Simulation summary

At the DFT (r2SCAN) level, AlTi4N3 in P63/mmc shows a resistivity–MFP product of 53.8 10⁻¹⁶ Ω m², a product of bulk resistivity and mean free path along the most favourable axis of 50.9 10⁻¹⁶ Ω m², a (ρλ)_max (worst axis) of 55.4 10⁻¹⁶ Ω m² and a net transport spin polarization along the majority-spin direction of 0.00 %.
According to DFT (r2SCAN), CaNiRuB2 in I-4m2 has a ρ of 5.36 g/cm³, an energy relative to competing phases of -38 meV per atom, an atomisation energy per atom of 5.54 eV/atom and a DOS at EF of 0.14 per eV per atom.
According to Boltzmann equation in r2SCAN, Ga3O7V in #160 has a r2SCAN BTE coherent share of κ_lat at 300 K of 11.00 %, a ratio of maximum to minimum directional lattice thermal conductivity at 300 K from the Boltzmann transport equation with the r2SCAN functional of 1.08, a smallest principal value of the lattice thermal conductivity tensor at 300 K calculated with the r²SCAN functional of 3.92 W/mK, a mean relative phonon linewidth at 300 K (BTE, r2SCAN) of 3.90 % and an average κL at 300 K (BTE, r2SCAN) of 4.14 W/mK.
According to r2SCAN+rVV10, Ge2Sb2Se5 in #164 has a volume per atom of 24.9 Å³/atom.
According to hybrid DFT (HSE06), CdI2-type zirconium diselenide has a calculated band gap of 0.96 eV. In the lab, it shows a band gap of 1.18 eV.
According to r2SCAN+rVV10, β-hafnium molybdate has a magnetic moment of 0.00 μ_B/atom.
According to DFT (r2SCAN), STO (SrTiO3) in #38 has a magnetic moment of 0.00 μ_B/atom.
According to G₀W₀@r2SCAN (with r2SCAN's spin-orbit coupling added), O9Ta3Y in #11 has a calculated min. direct gap (G0W0, incl. SOC) of 5.36 eV and a calculated G0W0+SOC direct–fundamental gap difference of 0.15 eV.
At the DFT (r2SCAN) level, the (010) face of CaGe2LiNi2 in #31 (treated as non-magnetic) shows a γ_surf of 1.01 J m-2.
According to DFT (r2SCAN), the (311) face of IrLi3 in #225 has a γ_surf of 0.12 J m-2.
According to hybrid DFT (HSE06), double perovskite strontium yttrium tantalate has a calculated direct gap Eg^dir of 5.53 eV. Experiment gives it an optical gap of 4.7 eV (at room temperature, from the onset of optical absorption).
At the hybrid DFT (HSE06) level, silver thioarsenite (Ag3AsS3) in #161 shows a magnetic moment of 0.00 μ_B/atom.
According to DFT (r2SCAN), the (001) surface of Ge2SeS in P21/m has a γ_surf of 0.08 J m-2.
At the DFT (r2SCAN) level, the (100) face of AlIr3Sc2 in #65 shows a γ_surf of 2.17 J m-2.
At the DFT (r2SCAN) level, MgPd5Te in P4/mmm shows a ratio of the two largest principal plasma energies (smaller/larger) of 0.74, a solar absorptivity of a planar surface of 35 %, a visible light transmittance of a film 10 nm thick of 22 %, a quasi-static Q_LSPR (−ε1/ε2) at 633 nm of 0.52, a reflectivity at 633 nm of 66 % and a reflectance contrast between polarisations at 633 nm of 5 points.
According to DFT (r2SCAN), CaCuCd2 in Cmcm has a ρ of 6.40 g/cm³, an energy relative to competing phases of 22 meV per atom, an atomisation energy per atom of 2.29 eV/atom and a DOS at EF of 0.40 per eV per atom.
At the DFT (PBEsol) level, Y3Zr2N4 in P-3m1 (wavelength: 633, thickness: 10) shows a b* component in CIE L*a*b* color space of 38, a chroma √(a*² + b*²) of 38, a solar absorptivity of a planar surface of 40 %, a visible light transmittance of a film 10 nm thick of 53 %, a spectral bandwidth of optical hyperbolicity of 0.00 eV and a reflectance contrast between polarisations at 633 nm of 4 points.
According to DFT (r2SCAN), the (10-2) face of Cd3Ga2Te6 in #5 has a γ_surf of 0.30 J m-2.
At the r2SCANh level, cesium tellurate (Cs2TeO4) in #62 (remark: without LO-TO splitting) shows a maximum zone-center phonon frequency (no LO-TO splitting) of 830 cm^-1.
According to hybrid DFT (HSE06), AgCdTe3Tl in #8 has a calculated direct gap Eg^dir of 0.27 eV and a calculated band-gap energy (incl. SOC) of 0.08 eV.
According to DFT (r2SCAN), the (100) face of P3SbSn2Zn2 in #17 has a γ_surf of 0.63 J m-2.
At the DFT (r2SCAN) level, BaLiSb in #194 shows a ρ of 4.58 g/cm³, an energy relative to competing phases of -66 meV per atom and an atomisation energy per atom of 3.20 eV/atom.
At the hybrid DFT (HSE06) level, Ag2GaInS4 in #82 shows a largest principal value of the lattice thermal conductivity tensor at 300 K (HSE06, phonon BTE) of 1.44 W/mK.
At the DD-r2SCANH level, O6Si2Ti in #15 shows a bandgap difference (lowest direct − fundamental, DD-r2SCANH) of 0.03 eV.
According to Boltzmann equation in r2SCAN+rVV10, with Te's mass set to 64, La5AuTe4 in I4/m (temperature: 300, mass of: Te, mass: 64.0) (remark: without scattering by electrons; metallic, and in good metals electrons carry most of the heat; the lattice part leaves out scattering by electrons, so may be too high) has a b-axis lattice thermal conductivity at 300 K (BTE, r2SCAN) with the atomic mass of one element changed of 6.87 W/mK and a κL along c at 300 K (r2SCAN BTE, mass of one atomic species changed) of 12.29 W/mK.
According to DFT (r2SCAN), the (0001) face of D024 Pd3Ti in #194 has a γ_surf of 1.72 J m-2.
At the DFT (r2SCAN) level, B2 CoTi in #221 shows a max. atomic moment of 1.40 Bohr magnetons, a saturation magnetic polarisation Js of 0.39 T, an absolute value of the spin polarization at EF of 66 % and an energy of the lowest non-ferromagnetic order relative to the ferromagnetic state of 84 meV per magnetic atom.
At the r2SCAN+rVV10 level, the (110) surface of PbNd2Si2Se8 in C2/c shows a γ_surf of 0.40 J m-2.
According to hybrid DFT (HSE06), TlCuTiS3 in P21/m has a calculated direct gap Eg^dir of 1.10 eV.
According to r2SCAN+rVV10, Ba2In2Se5 in Pbca has a volume per atom of 30.7 Å³/atom. In experiments on Ba2In2Se5 (Pbca), the volume is 30.57 Å³/atom (diffraction).
According to DFT (r2SCAN), Ga2Lu3Mn3Si in #189 has a compression modulus of 82 GPa.
At the DFT (r2SCAN) level, tialite (aluminium titanate) shows a BTE-calculated LTC along the a axis at 300 K using r2SCAN of 11.27 W/mK, a κL along b at 300 K (r2SCAN, phonon BTE) of 13.20 W/mK, a c-axis lattice thermal conductivity at 300 K from the Boltzmann transport equation with r2SCAN of 12.39 W/mK, a κ-weighted median phonon MFP (r2SCAN, BTE, 300 K) of 87.4 nm, an isotope-pure κph at T = 300 K, averaged over directions (BTE, r2SCAN) of 12.32 W/mK and a four-phonon scattering fraction for heat-carrying modes at 300 K from the Boltzmann transport equation with r2SCAN of 9.3 %. As measured, it has a thermal conductivity of 2 W/(m K) (orthorhombic, ceramic, 293 K) and a thermal conductivity of 2 W/(m K).